Simulation summary

crystal; symmetry; case; expt.; functional; remark; result
CoAlF6; R-3, rhombohedral; -; -; PET-OMat-S (machine-learned potential); -; "G_VRH 39.30 GPa; VRH-averaged elastic modulus E 85.43 GPa; elastic tensor component C11 81.05 GPa; elastic tensor component C12 -18.02 GPa; elastic tensor component C13 26.87 GPa; elastic tensor component C33 105.6 GPa"
AuInTe2; I-42m; (001) surface, 20.7 Å film; -; HSE06; doubtful: the cell may not be fully relaxed; separation of the film's two opposite outermost atomic planes 18.17 angstrom
TiWNi2Si2; P21/m; (010) surface, 5.4 Å film; -; PBEsol; -; density of states within about 0.2 eV of the Fermi energy 0.773 states/eV per atom
Zr4O; R-3, rhombohedral; Cl dopant on an O site (site 1 of 2), site fraction 1/6; -; r2SCAN; doubtful: two programs disagree under PBEsol; ΔE_sub 4.56 eV
ordered Sc3Hf0.5Ti1.5N4; Cm, monoclinic; -; -; MACE-MPA-0 (machine-learned potential); -; "v_t (polycrystal) 3.732 km/s; Debye temperature from elastic wave velocities 538.4 K"
V5Cr3 (110) surface; P4/mmm, tetragonal; 6.1-Å-thick slab; -; SevenNet-l3i5 (machine-learned potential); -; E_surf 2.77 J/m²
Ag3SiF7; Cm, monoclinic; In dopant on a Si site, site fraction 1/4; -; PBEsol; -; ΔE_sub 4.92 eV
rhombohedral In2O3 (11-20) surface; -; 8.3-Å-thick slab; In2O3 (Ia-3): electron affinity 4.5 eV; r2SCAN; -; E_vac − E_CBM 5.68 eV
ordered CdSe0.375S0.125Te0.5; Pm, monoclinic; -; -; MS1; doubtful: it includes the strain energy of another functional's geometry; mixing energy relative to Cd2SeTe and Cd2STe in the R3m structure 0.675 meV per atom
MnS2; P63mc, hexagonal; -; MnS2 (Pa-3): volume 18.76 Å³/atom (diffraction); rev-vdW-DF2; -; volume per atom 17.4 Å^3/atom
ordered Rb0.5K0.5ZnP (11-20) surface; P-3m1, trigonal; 10.1-Å-thick slab; -; MACE-MPA-0+D3(BJ) (machine-learned potential); -; E_surf 0.71 J/m²
TaW2Mo (010) surface; Imm2, orthorhombic; 4.5-Å-thick slab; -; PBEsol; -; E_surf 3.24 J/m²
SrScAu2Zn2; C2/m; -; -; HSE06; -; volume per atom 22.0 Å^3/atom
wurtzite MgTe; P63mc; P substituting for Mg, 1 in 24; -; WC; doubtful: it includes the strain energy of another functional's geometry; ΔE_sub 3.91 eV
CaCoSb2; -; (101)-oriented slab, ~8 Å thick, indexed on the ordered crystal's axes, outermost Sb replaced by P; -; PBEsol; -; WF 4.17 eV
wurtzite CdSe; P63mc; V substituting for Cd, 1 in 18; undoped CdSe (P63mc): band gap 1.7 eV (300 K); HSE06; doubtful; calculated maximum gap around the Fermi energy 1.343 eV
Fe3AlInSi3; P-1, triclinic; -; -; HSE06; -; formation energy from the elements 0.13 eV per atom
Ta5B2Si; Fmmm, orthorhombic; In dopant on a Si site, site fraction 1/4; -; r2SCAN; -; ΔE_sub 3.44 eV
ZrRh2; Pnma; (100) surface, 5.5 Å film; -; PBEsol; -; calculated energy gap 0.00 eV
double perovskite Sc2MnNiO6; -; neutral Mn monovacancy, vs. pure elements, 40 atoms/cell; -; PBEsol; not the ground state; formation enthalpy 4.75 eV
BiScTe3; R3m, rhombohedral; ultrathin sheet, 1 monolayer; -; HSE06+D3; -; calculated min. direct gap 0.948 eV
Y6MnSn2; -; (10-10)-oriented slab, thickness ≈ 14 Å, indices referred to the ordered cell; -; HSE06; -; WF 3.08 eV
TiSn3S4Te4; Cm, monoclinic; neutral S antisite on the Sn site (next to 3 S and 3 Te), vs. pure elements, 24 atoms/cell; -; HSE06; doubtful: it includes the strain energy of another functional's geometry; formation enthalpy 1.29 eV
Zn3In2Ge3N8; Pm, monoclinic; C dopant on a N site (site 2 of 8), site fraction 1/16; -; PBEsol; -; ΔE_sub 2.15 eV